Q: What does rev-vdW-DF2 give for WAg (Pm-3m, no. 221) (under 8 GPa) (remark: without LO-TO splitting)?
A: The ω<sub>max</sub>(Γ) is 173 cm-1.

Q: What does DFT (PBE) give for PbAl<sub>2</sub>HfO<sub>6</sub> (Imm2, no. 44) ((010) biaxial strain, ε = -3%)?
A: The unit cell dimension a is 5.286 Å, the lattice parameter b is 7.788 Å, the unit cell dimension c is 5.128 Å, the calculated density is 8.428 g/cm³, the avg. NN distance r<sub>NN</sub> is 1.956 Å and the minimum distance from O to its nearest neighbors is 1.884 Å.

Q: What does DFT (PBE) give for CaGa<sub>2</sub>As<sub>2</sub> (R-3m, no. 166) ([11-20] axis strained uniaxially by +1%)?
A: The strain energy per atom is 0.600 meV per atom and the applied uniaxial stress (σ > 0 for tension) is 0.892 GPa.

Q: What does HSEsol give for B3 aluminium phosphide ([110] axis strained uniaxially by -1.5%)?
A: The computed band gap is 2.08 eV.
Experiment gives unstrained AlP (F-43m) a band gap of 2.45 eV (300 K, indirect absorption edge).

Task: estimate the DFT (PBE) result for LiMn<sub>2</sub>N<sub>2</sub>F<sub>2</sub> (Cm, no. 8) ((001) biaxial strain, ε = +0.5%) (remark: not the ground state; doubtful: the gap is so narrow that the bands may be inverted).
Answer: CBM effective mass 3.36 m_e

Task: estimate the MACE-MPA-0 (machine-learned potential) result for RuCo<sub>2</sub>NiSi<sub>8</sub> (R3m, no. 160) ([0001] axis strained uniaxially by -1%).
Answer: average volume per atom 13.6 A^3/atom

Task: estimate the DFT (PBEsol) result for InAlPSb (Pmm2).
Answer: computed band gap 0.00 eV

Q: What does DFT (PBE) give for CaHfO<sub>2</sub>S (P4/mmm, no. 123) (under 3 GPa)?
A: The lowest ω<sub>opt</sub>(Γ) (< 0 if imaginary) is -209.1 cm-1.

Q: What does DFT-LDA give for CuAu-ordered InGaP2 (P-4m2)?
A: The C<sub>33</sub> is 120.3 GPa, the C<sub>44</sub> is 55.07 GPa, the Voigt-Reuss-Hill Poisson ratio ν<sub>VRH</sub> is 0.272, the hardness (Vickers, empirical estimate) is 6.443 GPa, the polycrystalline P-wave velocity is 5.435 km/s and the polycrystalline shear wave velocity is 3.043 km/s.

Q: What does optB88-vdW give for MoSn<sub>2</sub>S<sub>6</sub> (C2/m, no. 12)?
A: The net magnetic moment μ is 0.07 μB per atom.

Task: estimate the DFT (PBE) result for ordered PbZr<sub>0.5</sub>Hf<sub>0.5</sub>O<sub>3</sub> (P4/mmm, no. 123).
Answer: average volume per atom 14.5 A^3/atom

Task: estimate the DFT (PBEsol) result for smithsonite (ZnCO3) (R-3c) (+1.5% uniaxial strain along [1-100], other dimensions held).
Answer: strain energy per atom 1.389 meV per atom and applied uniaxial stress (σ > 0 for tension) 3.682 GPa

Task: estimate the PET-OMat-S (machine-learned potential) result for CrVS4 (Cmmm) (remark: without LO-TO splitting).
Answer: ω<sub>max</sub>(Γ) 368 cm-1

Q: What does DFT (PBEsol) give for Nb5Al2C3 (R-3m) (remark: doubtful)?
A: The electronic density of states near the Fermi level (within about 0.2 eV) is 0.315 states/eV per atom.

Q: What does vdW-DF-cx give for TiNbCo<sub>4</sub> (F-43m, no. 216) (remark: doubtful: it includes the strain energy of another functional's geometry)?
A: The formation energy is -0.27 eV/atom.

Task: estimate the r2SCAN meta-GGA result for BiMn<sub>2</sub>ScO<sub>6</sub> (R3, no. 146) ((0001) biaxial strain, ε = -2.4%).
Answer: net magnetic moment μ 0.80 μB per atom

Task: estimate the DFT (PBE) result for ordered CdSn<sub>0.5</sub>Ge<sub>0.5</sub>O<sub>3</sub> (R3, no. 146).
Answer: formation energy -1.29 eV/atom

Q: What does r2SCAN meta-GGA give for Mg<sub>3</sub>Al<sub>4</sub> (C2/m, no. 12) (+2% (001) biaxial strain, out-of-plane dimension fixed)?
A: The Fermi-level density of states is 0.368 states/eV per atom.

Q: What does MACE-MPA-0 (machine-learned potential) give for Pt6Ge2Si (P-6) (-2.4% biaxial strain in the (11-20) plane, other dimensions held)?
A: The strain energy per atom is 24.27 meV per atom and the average in-plane stress (σ<sub>xx</sub> + σ<sub>yy</sub>)/2 (tensile > 0) is -11.42 GPa.

Task: estimate the GFN1-xTB (tight binding) result for Pb4Te3Se (Pm-3m) (+2% uniaxial strain along [110], other dimensions held).
Answer: strain energy per atom 5.872 meV per atom and applied uniaxial stress (σ > 0 for tension) 3.166 GPa

Task: estimate the DFT-LDA result for zinc(II) oxide (ZnO) (P4<sub>2</sub>/mnm, no. 136) (remark: doubtful: it includes the strain energy of another functional's geometry).
Answer: energy relative to wurtzite 36.59 meV per atom

Q: What does non-SCC DFTB (tight binding) give for alpha-quartz silicon dioxide (P3<sub>1</sub>21, no. 152) ((0001) biaxial strain, ε = +1.5%)?
A: The lowest ω<sub>opt</sub>(Γ) (< 0 if imaginary) is 100.5 cm-1.

Task: estimate the DFT (PBEsol) result for PbFCl-type BaFBr.
Answer: calculated density 5.355 g/cm³, avg. NN distance r<sub>NN</sub> 2.882 Å, unit cell dimension a 4.455 Å, unit cell dimension c 7.381 Å and average distance from the Br site to its 9 nearest neighbors 3.390 Å
In the lab, it shows a density of 4.96 g/cm³ (291 K) and a = 4.503, c = 7.435 Å (PbFCl type).

Q: What does DFT (PBE) give for AuNiB (Pmn2<sub>1</sub>, no. 31)?
A: The electronic density of states near the Fermi level (within about 0.2 eV) is 0.192 states/eV per atom.

Task: estimate the DFT (PBEsol) result for LaYAl<sub>2</sub>O<sub>6</sub> (R32, no. 155) ((0001) biaxial strain, ε = +2.4%).
Answer: unit cell dimension a 5.437 Å, unit cell dimension c 12.71 Å, calculated density 5.786 g/cm³, avg. NN distance r<sub>NN</sub> 2.011 Å, minimum distance from La to its nearest neighbors 2.416 Å and longest La–neighbour distance in the first coordination sphere 2.416 Å

Task: estimate the WC result for BiRuFe<sub>2</sub>O<sub>6</sub> (R3, no. 146) (remark: doubtful: it includes the strain energy of another functional's geometry).
Answer: formation energy -1.10 eV/atom

Q: What does r2SCAN meta-GGA give for Sr<sub>2</sub>PbSnO<sub>6</sub> (P4/mmm, no. 123) (remark: doubtful)?
A: The electronic density of states near the Fermi level (within about 0.2 eV) is 0.021 states/eV per atom.

Q: What does DFT (PBEsol) give for RuTiSn (P63/mmc) (remark: doubtful: it includes the strain energy of another functional's geometry)?
A: The formation energy is -0.38 eV/atom.

Task: estimate the PET-OMat-S (machine-learned potential) result for ordered CdTe<sub>0.25</sub>Se<sub>0.75</sub> (P-43m, no. 215).
Answer: average volume per atom 31.5 A^3/atom

Q: What does DFT (PBEsol) give for Zr<sub>5</sub>Nb (Pmm2, no. 25)?
A: The calculated density is 7.092 g/cm³, the avg. NN distance r<sub>NN</sub> is 2.900 Å, the unit cell dimension a is 3.050 Å, the lattice parameter b is 4.931 Å, the unit cell dimension c is 8.548 Å and the average distance from the Zr site to the atoms in its nearest-neighbour shell is 3.148 Å.

Task: estimate the PBE+D3(BJ) result for ordered W<sub>0.5</sub>Mo<sub>0.5</sub>S<sub>2</sub> (Pm, no. 6) ((001) biaxial strain, ε = +0.5%).
Answer: unit cell dimension a 5.493 Å, lattice parameter b 3.171 Å, unit cell dimension c 6.269 Å, calculated density 6.488 g/cm³, avg. NN distance r<sub>NN</sub> 2.405 Å and minimum distance from S to its nearest neighbors 2.402 Å

Q: What does DFT (PBEsol) give for LaYIn<sub>2</sub>O<sub>6</sub> (P3m1, no. 156)?
A: The calculated density is 6.866 g/cm³, the avg. NN distance r<sub>NN</sub> is 2.263 Å, the unit cell dimension a is 3.651 Å, the unit cell dimension c is 11.59 Å and the average distance from the In site to its 4 nearest neighbors is 2.201 Å.